DFT results

PBE+SOC gives Ni2Ge [P63/mmc] a theoretical bandgap energy of 0.00 eV. MS2 gives B2 TiCu a theoretical bandgap energy of 0.00 eV. HSE06@PBE gives GaAlAsSb [R3m] (+1.5% shear strain between [1-100] and [11-20]) a theoretical bandgap energy of 0.99 eV. DFT-PBE predicts that ZrTaNb4N6 [P3m1] (+0.75% biaxial strain in the (0001) plane) has a theoretical bandgap energy of 0.00 eV. r²SCAN+D3(BJ) gives SiBr$_{3}$ [C2/m] (+1.12% shear strain between [100] and [010]) a theoretical bandgap energy of 4.53 eV. DFT-HSE06 predicts that a sheet of HfSnS4 has a theoretical bandgap energy of 1.21 eV. r²SCAN+D3(BJ) gives ordered In$_{0.5}$Ga$_{0.5}$P [P3m1] (+1.6% biaxial strain in the (0001) plane, other dimensions held) a theoretical bandgap energy of 0.91 eV. When unstrained In0.5Ga0.5P (alloy, F-43m) is measured, the band gap is 1.85 eV (direct). HSE06@PBE gives ordered Mg$_{0.625}$Cd$_{0.375}$S [P$\bar{4}$] (+1% uniaxial strain along [100], other dimensions held) a theoretical bandgap energy of 3.43 eV. DFT-HSE06 predicts that ordered Si$_{0.5}$Ge$_{0.5}$ [Pmma] (-2.4% uniaxial strain along [001], other dimensions held) has a theoretical bandgap energy of 0.85 eV. When Si0.5Ge0.5 (alloy, amorphous) is measured, the optical gap is 1.43 eV (film, hydrogenated a-Si,Ge:H, about 50 at.% Ge, magnetron sputtered, Tauc plot). GW (G₀W₀@PBE) predicts that WSSe [P$\bar{6}$m2] has a theoretical bandgap energy of 1.20 eV. In experiments on WSSe (P3m1), the optical gap is 1.89 eV (film, 1 layer, 4 K, reflectance contrast and photoluminescence). r²SCAN+rVV10 predicts that ordered InP$_{0.8}$As$_{0.2}$ [I$\bar{4}$] (at 2 GPa) has a theoretical bandgap energy of 0.86 eV. HSEsol predicts that PbMgSSe [Pm] (at 4 GPa) has a theoretical bandgap energy of 0.00 eV. HSE06@PBE predicts that MgLa$_{2}$O$_{4}$ [I4/mmm] (+1.6% biaxial strain in the (001) plane, other dimensions held) has a theoretical bandgap energy of 4.28 eV. GW (G₀W₀@PBE) predicts that GeSi3 [R3m] (+1.5% biaxial strain in the (0001) plane) has a theoretical bandgap energy of 0.97 eV. DFT-HSE06 predicts that rutile MnF$_{2}$ [P4$_{2}$/mnm] has a theoretical bandgap energy of 4.85 eV. Measurements on MnF2 (P42/mnm) find a band gap of 9.0 eV (rutile). r²SCAN+rVV10 gives beta-brass (CuZn) [Pm$\bar{3}$m] a theoretical bandgap energy of 0.00 eV. As measured, CuZn (Pm-3m) has a band gap of 0 eV (metallic, no gap). HSE06@PBE predicts that W3MoSe6Te2 [Pmm2] (+2% uniaxial strain along [001], other dimensions held) has a theoretical bandgap energy of 1.16 eV. PBE0 predicts that Cs$_{3}$Cl$_{2}$Br [Immm] has a theoretical bandgap energy of 6.36 eV. PBE0 gives TiO$_{2}$ [P3$_{2}$21] (+1.6% biaxial strain in the (0001) plane) a theoretical bandgap energy of 5.76 eV. In experiments on TiO2 (TiO2(B)), the band gap is 3.0 eV (n-type). HSE06@PBE predicts that In$_{2}$AsAlN$_{4}$ [Pm] has a theoretical bandgap energy of 1.03 eV. HSE06@PBE predicts that GaAlN2 [P3m1] has a theoretical bandgap energy of 3.87 eV. DFT-r2SCAN predicts that alpha-InI$_{3}$O$_{9}$ has a theoretical bandgap energy of 3.40 eV. SCAN predicts that NbMoSn2S8 [Pmm2] has a theoretical bandgap energy of 0.00 eV. HSE06@PBE predicts that In2GaAlN4 [Ama2] has a theoretical bandgap energy of 1.73 eV. DFT-r2SCAN predicts that K$_{3}$TaO$_{8}$ [I$\bar{4}$2m] (+1.6% biaxial strain in the (001) plane, other dimensions held) has a theoretical bandgap energy of 3.78 eV. PBE0 predicts that Zn$_{7}$S$_{4}$Se$_{3}$ [R3m] (R3m order with 43% unlike pairs) has a theoretical bandgap energy of 3.31 eV. HSE06@PBE predicts that Al$_{3}$P$_{2}$As [P3m1] (+1% uniaxial strain along [0001], other dimensions held) has a theoretical bandgap energy of 2.26 eV. GW (G₀W₀@PBE) predicts that ordered Sn$_{0.5}$Ge$_{0.5}$O$_{2}$ [Cmmm] (+3% uniaxial strain along [001]) has a theoretical bandgap energy of 1.86 eV. B3LYP+D3(BJ) predicts that MgZn$_{5}$S$_{6}$ [Cm] has a theoretical bandgap energy of 3.69 eV. PW91 gives a sheet of MoZrTiS6 a theoretical bandgap energy of 0.00 eV. HSE06@PBE gives PbHg$_{4}$S$_{5}$ [Imm2] (-1% biaxial strain in the (100) plane) a theoretical bandgap energy of 1.21 eV. B3LYP predicts that ScGaSi$_{2}$O$_{7}$ [C2] has a theoretical bandgap energy of 6.37 eV.